Calculated properties

Experimentally, NaSbTe2 (alloy, Fm-3m) has a band gap of 0.47 eV. At the HSE06 level, NaSbTe2 (Fdd2) (remark: doubtful: the cells may differ in a second way, such as a distortion that only some of them made, so their differences needn't come from the stated change) shows a calculated band gap of 1.14 eV. According to HSE06, indium bismuthide (Fm-3m) has a calculated band gap of 0.00 eV. At the HSE06 level, Hf1 Mo1 Se3 Te1 (P3m1) shows a calculated band gap of 0.00 eV. According to PBEsol+DMFT, Fe3Pd4 (C2/m) has a calculated band gap of 0.00 eV.